Computed values

According to PBE+D3(BJ), monoclinic ordered InSbSe0.5Te2.5 in Cm has an average volume per atom of 29.9 Å³/atom. At the EAM (force field) level, purple plague (Al2Au) in Fm-3m (at 5 GPa) shows an average volume per atom of 18.6 Å³/atom. Experiment gives Al2Au (Fm-3m) at ambient pressure a volume of 18.00 Å³/atom (diffraction). At the r2SCAN meta-GGA level, CaCNBi in R3m shows an average volume per atom of 25.1 Å³/atom. At the PBE+D3(BJ) level, trigonal ordered W0.5Mo0.5S1.5Se0.5 in P3m1 shows an average volume per atom of 17.9 Å³/atom. According to GFN1-xTB (tight binding), monoclinic ordered PbS0.25Se0.5Te0.25 in Cm (+0.75% biaxial strain in the (100) plane) has an average volume per atom of 26.2 Å³/atom. At the DFT (PBE) level, hexagonal MoN3W2 in P-6m2 shows an average volume per atom of 10.3 Å³/atom. At the DFT (PBEsol) level, ScInN2 in Fd-3m shows an average volume per atom of 11.9 Å³/atom. At the DFT (PBE) level, chalcopyrite AgAlS2 in I-42d shows an average volume per atom of 21.6 Å³/atom. As measured, it has a volume of 20.80 Å³/atom (diffraction). At the MACE-MPA-0 (machine-learned potential) level, monoclinic Cd3Ga2O8Sn in Cm (-2% biaxial strain in the (100) plane) shows an average volume per atom of 13.1 Å³/atom. According to PBEsol+D3(BJ), SeZn has an average volume per atom of 21.8 Å³/atom. Experimentally, SeZn (F-43m) has a volume of 22.76 Å³/atom (diffraction). According to optB88-vdW, Ag in Fm-3m (at 2 GPa) has an average volume per atom of 17.9 Å³/atom. In experiments on Ag (Fm-3m) at ambient pressure, the volume is 16.87 Å³/atom (diffraction). According to vdW-DF-cx, PbGeO3 in Pm-3m (+1% uniaxial strain along [001]) has an average volume per atom of 11.8 Å³/atom. In experiments on unstrained PbGeO3 (R-3), the volume is 17.08 Å³/atom (293 K, diffraction). According to PBE+D3, orthorhombic perovskite GeMgO3 (+1.5% uniaxial strain along [001]) has an average volume per atom of 9.7 Å³/atom. As measured, unstrained GeMgO3 (C2/c) has a volume of 10.88 Å³/atom (293 K, diffraction). According to SevenNet-0 (machine-learned potential), BaPbTi2O6 in Pmm2 (+1% uniaxial strain along [001]) (remark: doubtful: it relaxed to a cell whose proportions differ from the given one's by over 8%) has an average volume per atom of 14.2 Å³/atom. According to MACE-MPA-0 (machine-learned potential), Sr2CoVO6 in P4/mmm has an average volume per atom of 11.9 Å³/atom. At the DFT (PBEsol) level, Pb4Zr2Sb2O13 in Imm2 (at 9 GPa) shows an average volume per atom of 13.7 Å³/atom. According to PW91, trigonal N5NbTiW3 in P3m1 has an average volume per atom of 10.4 Å³/atom. According to MACE-MPA-0 (machine-learned potential), Pb3GeSn2 in Imm2 (+3% biaxial strain in the (010) plane) has an average volume per atom of 37.6 Å³/atom. At the MACE-MPA-0 (machine-learned potential) level, tetragonal Ba3HfNb2O9 in P4/mmm shows an average volume per atom of 14.5 Å³/atom. According to DFT (PBEsol), tetragonal As3GaIn2 in I-4m2 (+3% biaxial strain in the (001) plane) has an average volume per atom of 27.0 Å³/atom. According to PET-OMAD-S (machine-learned potential), monoclinic ordered CuIn0.5Ga0.5O2 in C2/m (-2% uniaxial strain along [001]) has an average volume per atom of 12.2 Å³/atom. At the DFT (PBE) level, hexagonal IrMn6Pd in P-6m2 shows an average volume per atom of 11.8 Å³/atom. At the rigid-ion Morse (force field) level, orthorhombic Cr2MgO4 in Cmc21 (+1% uniaxial strain along [001]) shows an average volume per atom of 9.6 Å³/atom. In experiments on unstrained Cr2MgO4 (Fd-3m), the volume is 10.33 Å³/atom (diffraction). At the rigid-ion Morse (force field) level, rhombohedral ordered Mg0.5Zn0.5SiO3 in R3 shows an average volume per atom of 9.2 Å³/atom. At the DFT (PBEsol) level, cubic ordered Ga0.25Al0.75N in P-43m (at 16 GPa) shows an average volume per atom of 10.0 Å³/atom. At the DFT (PBEsol) level, rhombohedral PbSnTe2 in R-3m shows an average volume per atom of 32.3 Å³/atom. At the DFT (PBEsol) level, monoclinic CoNi3Si4 in Pm (+3% biaxial strain in the (010) plane) shows an average volume per atom of 11.8 Å³/atom. According to r2SCAN meta-GGA, monoclinic NbSi6TiW in P2 has an average volume per atom of 13.9 Å³/atom. According to PET-OMAD-S+D3(BJ) (machine-learned potential), rhombohedral LiNaO6TaV in R3 (-2.4% biaxial strain in the (11-20) plane) has an average volume per atom of 10.1 Å³/atom. According to GFN1-xTB (tight binding), W in Im-3m (-1.5% biaxial strain in the (001) plane) has an average volume per atom of 16.8 Å³/atom. Experiment gives unstrained W (Im-3m) a volume of 15.85 Å³/atom (diffraction). According to PET-OMat-S (machine-learned potential), orthorhombic CoCu in Cmme has an average volume per atom of 11.4 Å³/atom. According to GFN1-xTB (tight binding), monoclinic ordered In0.5Al0.125Ga0.375P0.75As0.25 in Pm (-2.4% biaxial strain in the (001) plane) has an average volume per atom of 23.5 Å³/atom.